First-principles data

double perovskite Sr2MnMoO6 (space group P2_1/c, No. 14) was studied in r2SCAN+U, where its E_form equals -2.65 eV atom⁻¹.
Within r2SCAN meta-GGA, rhombohedral Zr2Be2C3 (space group R-3m, No. 166) is found to have an E_form of -0.64 eV atom⁻¹.
trirutile iron tellurate was studied in r2SCAN+rVV10, where its E_form equals -1.49 eV atom⁻¹.
β-magnesium chloride was studied in r2SCAN+rVV10, where its E_form equals -2.23 eV atom⁻¹. Experiment gives MgCl2 (R-3m) a formation enthalpy of -641.7 kJ/mol, or -2.217 eV/atom (298 K, reviewed thermochemical data).